DFT results

Q: What does PBEsol give for CdTe (cadmium telluride) (with the lattice vectors of HgTe)?
A: The ⟨dNN⟩ is 2.820 angstrom and the average Cd-site bond length (4 nearest neighbors) is 2.820 angstrom.

Task: estimate the LDA result for Li₅ScN₂Te (P4/mmm, No. 123).
Answer: formation enthalpy -0.9 eV per atom

Q: What does MACE-MPA-0 (machine-learned potential) give for Li₂ScTaCo₄ (R3̄m, No. 166)?
A: The formation enthalpy is 0.0 eV per atom.

Q: What does r²SCAN give for Cu2ZnSnS4 (Pmn21) (remark: doubtful: it includes the strain energy of another functional's geometry)?
A: The energy per atom referenced to the I4̄ structure is 7.95 meV per atom.

Task: estimate the LDA result for AlVAs₂I₂ (Cm, No. 8) (-4.5% uniaxial deformation along [010]).
Answer: magnetic moment 0.0 Bohr magnetons per atom

Q: What does PET-OMat-S (machine-learned potential) give for Mg₂ZnCdO₄ (P4̄m2, No. 115) (-2% uniaxial deformation along [110])?
A: The V/N is 13 Å3/atom.

Task: estimate the PBEsol result for Ag (silver).
Answer: V/N 17 Å3/atom
Measurements on Ag (Fm-3m) find a volume of 16.87 Å³/atom (diffraction).

Q: What does r²SCAN give for CrZr₂N₃ (I4/mmm, No. 139) (remark: doubtful: it includes the strain energy of another functional's geometry)?
A: The formation enthalpy is -1.6 eV per atom.